formula & symmetry & system & method & remark & result & experiment \\
\hline
In3As2N & I-4m2 & - & DFT (PBEsol) & - & C44 33.76 GPa; ν$_{VRH}$ 0.332; empirical-model Hv 4.119 GPa; speed of sound (longitudinal, polycrystalline) 4.235 km s⁻¹; transverse wave speed c$_T$ in a polycrystalline solid 2.124 km s⁻¹; θ$_D$ from the mean sound velocity 248.4 K & - \\
Ta$_2$WAl & P4/mmm & - & r2SCAN meta-GGA & - & formation energy from the elements -0.2 eV/atom & - \\
AuCd-type MoPt & - & uniaxially strained by +1% along [001], zero transverse strain & MEAM (force field) & - & strain-induced change in total energy 1.604 meV/atom; uniaxial tensile stress (negative in compression) 3.381 GPa & - \\
Si2SeO3 & C2 & - & r2SCAN meta-GGA & - & m$_h$* (harmonic average over directions) 2.260 m₀; highest Γ-point phonon frequency of the simulation cell 1072 cm^-1 & - \\
CoBiS$_4$ & C2/m & - & r2SCAN+rVV10 & - & formation energy from the elements -0.3 eV/atom & - \\
Nowotny–Juza LiZnP & - & - & AM05 & - & V/N 15 A^3/atom & volume = 16.08 Å³/atom (diffraction) \\
InAl5As3P3 & P3m1 & - & SevenNet-l3i5 (machine-learned potential) & without LO-TO splitting & highest Γ-point phonon frequency 416 cm^-1 & - \\
Ti$_2$Co$_3$Al & P4/mmm & - & r2SCAN meta-GGA & - & softest optical mode frequency at q = 0 (negative if unstable) 140.1 cm^-1 & - \\